Calculated properties

## PbSiC₂ [No. 25], under 1 GPa pressure
DFT (LDA) results
calculated bandgap energy: 0.0 eV

## delta-WN [No. 187]
DFT-PBE results
resistivity–mean free path product in the basal plane: 5.421 10⁻¹⁶ Ω m²
ρ_0 × λ (∥ c): 4.992 10⁻¹⁶ Ω m²

## KTaO₂S [No. 99]
DFT-PBEsol results
calculated bandgap energy: 2.2 eV

## ordered Mg₀.₂Zn₀.₈O [No. 8]
DFT (r2SCAN) results
calculated min. direct gap: 1.593 eV
measured: Mg0.2Zn0.8O (alloy, Fm-3m): smallest direct gap 4.73 eV (film, abstract says band gap)

## NbMoN₂ [No. 164], -1% (0001) biaxial strain
DFT-PBEsol results
volume: 10 A^3/atom

## open-framework Si (Si24), under 8 GPa pressure
DFT-PBE results
longest Si bond length in the first coordination shell: 2.347 Å
volumetric strain: -8.330 %

## PbSnS₂ [No. 2]
rev-vdW-DF2 results
total energy with respect to the Pmc21-ordered phase: 2.832 meV/atom

## InGaAsSb [No. 160], +3% (101̄0) biaxial strain
DFT (r2SCAN) results
DOS at the Fermi level: 0.066 states/eV per atom
strain energy per atom: 15.64 meV/atom
half-trace of the in-plane stress tensor (compression negative): 2.784 GPa